crystal & space group & system & functional & remark & calculated E_gap [eV] & measured \\
\hline
InBr2I & P63/mmc, hexagonal & fixed GaBr2I cell & HSE06 hybrid DFT & - & 1.19 & - \\
PtHf2S6 & P-3m1, trigonal & +2% [11-20] uniaxial strain, lateral dimensions fixed & rVV10 & - & 0.73 & - \\
Cs2HgF5 & P4/mmm & - & vdW-DF3-opt2 & - & 0.00 & - \\
GaInOSe2 & Cc, monoclinic & - & DSH & - & 3.09 & - \\
V3Cu & Cmmm & on the lattice of V3Pd & HSE06 hybrid DFT & - & 0.00 & - \\
Pb2Au2LiNaTe4 & P2, monoclinic & - & SCAN & - & 0.89 & - \\
ZnMgLi2N2 & R3m, rhombohedral & - & r2SCAN meta-GGA & - & 1.94 & - \\
SnCaSr2Te2Se2 & P2/m, monoclinic & - & r2SCAN meta-GGA & - & 2.01 & - \\
ordered Hg0.4Zn0.6S & R3m, rhombohedral & - & r2SCAN meta-GGA & - & 0.95 & - \\
baddeleyite TiO2 & - & applied [100]–[010] shear of +3% & DD-r2SCANH & - & 3.97 & unstrained TiO2 (anatase, I41/amd): band gap 3.3 eV \\
Ti2WNbSi4 & Pmm2, orthorhombic & - & HISS & - & 0.00 & - \\
InGaN2 & P-4m2 & at 10 GPa & HSE06 hybrid DFT & - & 1.65 & In0.5Ga0.5N (alloy, wurtzite, P63mc): band gap 1.75 eV (film, 295 K, optical absorption) \\
reidite (ZrSiO4) & - & - & DD-PBE0 & - & 6.68 & ZrSiO4 (I41/amd): band gap 7.1 eV (estimate from synchrotron-excited luminescence spectra) \\
CdMg5S3Se3 & Pmm2, orthorhombic & - & GGA-PBEsol & - & 1.06 & - \\
NiFe2V & P4/mmm, tetragonal & 2.5 GPa & PBEsol+DMFT & - & 0.00 & - \\
Ga5N4Sb & Cm, monoclinic & - & r2SCAN+D4+SOC & - & 0.00 & - \\
In4AlAs5 & I-4 & on the lattice of In4AlP5 & DD-r2SCANH & - & 1.64 & - \\
HfSH2 & Pmn21, orthorhombic & fixed HfSeH2 cell & HSE06 hybrid DFT & - & 0.83 & - \\
Ga3InN3As & Cm, monoclinic & (010)-plane biaxial strain: +1% & HSE06 hybrid DFT & - & 0.00 & - \\
TlSe-type InGaTe2 & I4/mcm & - & WC & - & 0.00 & - \\
Zr3SeTe5 & P3m1 & - & HSE06+D3(BJ) & - & 0.00 & - \\
CdCuAgGeSe2S2 & C2, monoclinic & - & PBE0-1/3 & - & 2.47 & - \\
ordered Cs1.5K0.5Se & P-4m2, tetragonal & fixed Cs3KS2 cell & vdW-DF & - & 1.82 & - \\
Al3Ga2BiAs6 & P3m1, trigonal & fixed InGa2Al3As6 cell & HSE06 hybrid DFT & - & 0.64 & - \\
AuNaS2 & Pmmm, orthorhombic & - & BLYP & - & 0.00 & - \\
SnGeSi & C2/m, monoclinic & - & r2SCAN+rVV10 & - & 0.18 & - \\
Cd2Hg2SeS2Te & Pm & -1% uniaxial strain along [010] & HSE06 hybrid DFT & - & 0.27 & - \\
NaLaVO4 & P4/nmm & - & r2SCAN meta-GGA & not the ground state & 0.27 & - \\
ordered VW0.5Mo0.5 & Fm-3m, cubic & 6 GPa & GGA-PBEsol & - & 0.00 & - \\
BaSrZn2SiGa & P3m1 & on the lattice of BaSrZn2SiSn & vdW-DF2 & - & 0.00 & - \\
RhP & P63/mmc & - & r2SCAN+SOC & - & 0.00 & RhP (phase not stated): band gap 0 eV (a metal, no gap) \\
β-GaS & P63/mmc, hexagonal & - & HSE06+D3 & - & 2.55 & band gap 2.53 eV (beta polytype, hexagonal, 300 K, photomodulated reflectance) \\